Computed values

| Compound | Space group | Theory | Remark | Result | measured |
|---|---|---|---|---|---|
| MnGeO3 | C2/c | r2SCAN+U | - | largest local moment 4.22 μ_B; J$_{s}$ 0.00 T; energetic preference for ferromagnetism over the lowest-lying alternative ordering -15 meV per magnetic atom | ordered moment = 4.29 μB (for Mn, 4 K, neutron powder diffraction) |
| rhombohedral Ba$_{8}$O$_{22}$V$_{7}$ | R-3m | r2SCAN meta-GGA | - | largest local moment 1.66 μ_B; J$_{s}$ 0.02 T; energetic preference for ferromagnetism over the lowest-lying alternative ordering -3 meV per magnetic atom | - |
| orthorhombic BaDy$_{2}$NiO$_{5}$ | Immm | r2SCAN+U | 4f moments left out | largest local moment 1.60 μ_B; J$_{s}$ 0.00 T; energetic preference for ferromagnetism over the lowest-lying alternative ordering -58 meV per magnetic atom | - |
| monoclinic Ca$_{2}$O$_{6}$TiW | P2$_{1}$/c | r2SCAN meta-GGA | - | largest local moment 0.51 μ_B; J$_{s}$ 0.00 T; spin polarization ratio at the Fermi energy (absolute value) 0.00 %; energetic preference for ferromagnetism over the lowest-lying alternative ordering -41 meV per magnetic atom | - |